Simulation summary

* tetragonal BeAl$_{2}$SiN$_{4}$ in I$\bar{4}$2m, #121: HSE06 theoretical bandgap 4.72 eV
* cubic barium silicide, +1.5% biaxial strain in the (001) plane: WC V/N 25.3 Å³ per atom [expt.: unstrained BaSi2 (P-3m1): volume = 25.20 Å³/atom (diffraction)]